According to r²SCAN, AlZnV4C2 in P-6m2, #187 has a cell volume per atom of 11.8 Å^3/atom.
In the lab, unstrained TiB2 (P6/mmm) shows a volume of 8.59 Å³/atom (diffraction). According to r²SCAN, AlB2-type titanium diboride (+2.4% (10-10) biaxial strain) has a cell volume per atom of 8.9 Å^3/atom.
According to r²SCAN, Nb3CN2 in Amm2, #38 has a cell volume per atom of 11.7 Å^3/atom.
According to optB88-vdW, Cd3Ge3S2Se2Te2 in Cm, #8 has a cell volume per atom of 24.3 Å^3/atom.
At the PBEsol level, ordered PbS0.4Se0.6 in I4/mmm, #139 shows a cell volume per atom of 27.3 Å^3/atom.
In experiments on CuB2O4 (I-42d), the volume is 8.82 Å³/atom (diffraction). According to MS-B86bl, CuB2O4 (copper(II) metaborate) in C2/c, #15 (remark: not the ground state) has a cell volume per atom of 8.4 Å^3/atom.
At the r²SCAN+rVV10 level, ZnN6 in P21/c, #14 (+1.5% (100) biaxial strain) shows a cell volume per atom of 13.6 Å^3/atom.
At the r²SCAN level, CuIrSc2 in Fm-3m, #225 shows a cell volume per atom of 16.7 Å^3/atom.